Computed values

Zr6Ti12O (R-3m) / DFT (PBEsol) / average volume per atom 18 Å³ per atom
BaMnCoP₂ (#119) / DFT (PBEsol) / average volume per atom 17 Å³ per atom
SrCaAuZn3 (Cm) / DFT (r2SCAN) / average volume per atom 22 Å³ per atom
ZnPSeS₂ (#12) / HSE06+D3 / average volume per atom 21 Å³ per atom
YSe2 (P-1) / MS0 / average volume per atom 27 Å³ per atom
Sr₃CoC₃N₃ (#176) / DFT (PBEsol) / average volume per atom 17 Å³ per atom
ScBiTe (#129) / DFT (r2SCAN) / average volume per atom 27 Å³ per atom
Cu₃Sn (#221) / DFT (PBEsol) / average volume per atom 14 Å³ per atom [measured: Cu3Sn (Cmcm): volume = 14.28 Å³/atom (293 K, diffraction)]
Cs₄LiAg₃Ti₂Te₈ (#5) / PET-MAD-S 1.6 (machine-learned potential) / average volume per atom 36 Å³ per atom
Ag₂AuIn (#44) / DFT (PBEsol) / average volume per atom 18 Å³ per atom
Lu4S3O4 (Amm2) / DFT (r2SCAN) / average volume per atom 16 Å³ per atom
Cs₃TaPo₄ (#217) / DFT (r2SCAN) / average volume per atom 52 Å³ per atom
NbMoCo5Al (Amm2) / r2SCAN+rVV10 / average volume per atom 12 Å³ per atom
Pt₃Cu₄ (#12) / DFT (PBEsol) / average volume per atom 13 Å³ per atom
BaCa₃Zn₄Sn₄ (#12) / DFT (PBEsol) / average volume per atom 25 Å³ per atom
Ca₂MgCo₂ (#12) / MACE-MPA-0 (machine-learned potential) (remark: doubtful: it relaxed to a cell whose proportions differ from the given one's by over 8%) / average volume per atom 22 Å³ per atom
ZrTiN₂ (#164) / DFT (PBEsol) / average volume per atom 11 Å³ per atom
Ba₃AuAg₃ (#12) / SevenNet-0 (machine-learned potential) / average volume per atom 35 Å³ per atom
RbPtF₆ (#166) / DFT (r2SCAN) / average volume per atom 16 Å³ per atom
CuAg₂InTiSe₄ (#111) / DFT (PBEsol) / average volume per atom 26 Å³ per atom
MgCd₃Se₂Te₂ (#8) / PET-OMat-S (machine-learned potential) / average volume per atom 32 Å³ per atom
NbPtGe (#62) / MACE-MPA-0 (machine-learned potential) / average volume per atom 16 Å³ per atom
Ti₄Ag₄Cu₄AlGa₃ (#215) / DFT (r2SCAN) / average volume per atom 15 Å³ per atom
Ti₃Si₂Ge₄ (#5) / HISS / average volume per atom 15 Å³ per atom